Simulation summary

At the r²SCAN level, K2AlH5 (P4/mmm) (remark: without LO-TO splitting) shows a highest phonon wavenumber at q = 0 (without LO–TO splitting) of 1516 1/cm. According to r²SCAN, 4H-ZnS (+2% [112̄0] uniaxial strain, lateral dimensions fixed) (remark: without LO-TO splitting) has a highest phonon wavenumber at q = 0 (without LO–TO splitting) of 334 1/cm. Experiment gives unstrained ZnS (F-43m) a highest zone-centre phonon of 278 cm⁻¹ (at 16 K, by Raman scattering). At the GGA-PBEsol level, LiSePS (Pm, #6) (remark: without LO-TO splitting) shows a highest phonon wavenumber at q = 0 (without LO–TO splitting) of 514 1/cm. At the SOGGA level, CdSe (P3₁21, #152) (remark: without LO-TO splitting) shows a highest phonon wavenumber at q = 0 (without LO–TO splitting) of 204 1/cm. At the r²SCAN level, Rb₂Cu₂HfS₄ (C222, #21) (remark: without LO-TO splitting) shows a highest phonon wavenumber at q = 0 (without LO–TO splitting) of 387 1/cm. At the optB88-vdW level, Ba₂RuTlO₆ (Fm3̄m, #225) (remark: not the ground state; without LO-TO splitting) shows a highest phonon wavenumber at q = 0 (without LO–TO splitting) of 677 1/cm. According to HISS+SOC, TaZn2Al (P4/mmm) (remark: without LO-TO splitting) has a highest phonon wavenumber at q = 0 (without LO–TO splitting) of 331 1/cm. At the r²SCAN level, Hg₃Zn₄Se₇ (R3, #146) (remark: without LO-TO splitting) shows a highest phonon wavenumber at q = 0 (without LO–TO splitting) of 211 1/cm. At the rVV10 level, Ge3Ga3Sb3SeS2 (P31m) (remark: without LO-TO splitting) shows a highest phonon wavenumber at q = 0 (without LO–TO splitting) of 268 1/cm. At the PET-OMat-S (machine-learned potential) level, BNbO₄ (I4̄, #82) (keeping the BVO₄ lattice) (remark: without LO-TO splitting) shows a highest phonon wavenumber at q = 0 (without LO–TO splitting) of 1019 1/cm. According to BEEF-vdW, FrBe₂BO₃F₂ (R32, #155) (remark: without LO-TO splitting) has a highest phonon wavenumber at q = 0 (without LO–TO splitting) of 1242 1/cm. According to optPBE-vdW, GeSbSe₃ (R3̄, #148) (remark: without LO-TO splitting) has a highest phonon wavenumber at q = 0 (without LO–TO splitting) of 300 1/cm. At the GGA-PBEsol level, SrTiO₃ (R3̄, #148) ((101̄0) biaxial strain, ε∥ = +3%, ε⊥ = 0) (remark: without LO-TO splitting) shows a highest phonon wavenumber at q = 0 (without LO–TO splitting) of 658 1/cm. In the lab, unstrained SrTiO3 (cubic perovskite, Pm-3m) shows a highest zone-centre phonon of 546 cm⁻¹ (earlier experimental reports). According to r²SCAN, ScCo₂Hf (Fm3̄m, #225) (remark: without LO-TO splitting) has a highest phonon wavenumber at q = 0 (without LO–TO splitting) of 259 1/cm. According to r²SCAN, CGe₂Si₅ (I4̄2m, #121) (+0.75% [110]/[001] shear strain) (remark: without LO-TO splitting) has a highest phonon wavenumber at q = 0 (without LO–TO splitting) of 669 1/cm. According to GGA-PBEsol, VTaP₂ (Pmc2₁, #26) (remark: without LO-TO splitting) has a highest phonon wavenumber at q = 0 (without LO–TO splitting) of 417 1/cm. At the GGA-PBEsol level, Ag₂H₆N₂IBr (Pm, #6) (remark: without LO-TO splitting) shows a highest phonon wavenumber at q = 0 (without LO–TO splitting) of 3357 1/cm. At the rVV10 level, As2Se3 (C2/m) (-1.5% uniaxial strain along [100]) (remark: without LO-TO splitting) shows a highest phonon wavenumber at q = 0 (without LO–TO splitting) of 226 1/cm. According to DFT-LDA, Ta2RuNi (P4/mmm) (remark: without LO-TO splitting) has a highest phonon wavenumber at q = 0 (without LO–TO splitting) of 229 1/cm. At the GGA-PBEsol level, Pb₂AlTaO₆ (Fm3̄m, #225) (at 4.5 GPa) (remark: without LO-TO splitting) shows a highest phonon wavenumber at q = 0 (without LO–TO splitting) of 852 1/cm. At the GGA-PBEsol level, dreyerite (BiVO₄) (+0.75% (001) biaxial strain) (remark: without LO-TO splitting) shows a highest phonon wavenumber at q = 0 (without LO–TO splitting) of 855 1/cm. In experiments on unstrained BiVO4 (I41/amd), the highest zone-centre phonon is 858 cm⁻¹ (Raman). At the EAM (force field) level, CuPt₄ (I4/m, #87) (remark: without LO-TO splitting) shows a highest phonon wavenumber at q = 0 (without LO–TO splitting) of 187 1/cm. At the PET-OMAD-S (machine-learned potential) level, Nb₂Mo₄IrGa (Pm, #6) (remark: without LO-TO splitting) shows a highest phonon wavenumber at q = 0 (without LO–TO splitting) of 279 1/cm. According to GGA-PBEsol, TlPO4 (Cmcm) (remark: without LO-TO splitting) has a highest phonon wavenumber at q = 0 (without LO–TO splitting) of 1055 1/cm. At the r²SCAN level, Cs₂Al₂As₂S (C2/m, #12) (at 4 GPa) (remark: without LO-TO splitting) shows a highest phonon wavenumber at q = 0 (without LO–TO splitting) of 460 1/cm. According to GGA-PBEsol, 10H-SiC (P3m1) (+1% uniaxial strain along [0001], other dimensions held) (remark: without LO-TO splitting) has a highest phonon wavenumber at q = 0 (without LO–TO splitting) of 925 1/cm. In experiments on unstrained SiC (3-layer polytype, F-43m), the highest zone-centre phonon is 795 cm⁻¹ (Raman). At the HSE level, Cd3MgS2Se2 (R3m) (remark: without LO-TO splitting) shows a highest phonon wavenumber at q = 0 (without LO–TO splitting) of 359 1/cm. At the GGA-PBEsol level, CdGa2SiN4 (I-42m) (at 10 GPa) (remark: without LO-TO splitting) shows a highest phonon wavenumber at q = 0 (without LO–TO splitting) of 866 1/cm. According to GGA-PBEsol, RbBiS2 (R3m) (remark: without LO-TO splitting) has a highest phonon wavenumber at q = 0 (without LO–TO splitting) of 250 1/cm. At the vdW-DF2 level, Zr₂NbTe₂ (I4/mmm, #139) (remark: without LO-TO splitting) shows a highest phonon wavenumber at q = 0 (without LO–TO splitting) of 203 1/cm. According to GGA-PBEsol, LaSc2In (P4/mmm) (remark: without LO-TO splitting) has a highest phonon wavenumber at q = 0 (without LO–TO splitting) of 193 1/cm. According to PET-OMat-S (machine-learned potential), MnAlGe (Pnma, #62) (remark: without LO-TO splitting) has a highest phonon wavenumber at q = 0 (without LO–TO splitting) of 414 1/cm.